First-principles data

With rev-vdW-DF2, we obtain for TiPt2SSe5 (P3m1, #156) a V/N of 20.9 Å³ per atom.

Calculations on manganese tetraboride (MnB4) (Immm, #71) (+1.2% isotropic strain within the (100) plane) with GGA-PBEsol yield a V/N of 7.3 Å³ per atom. In experiments on unstrained MnB4 (C2/m), the volume is 7.33 Å³/atom (diffraction).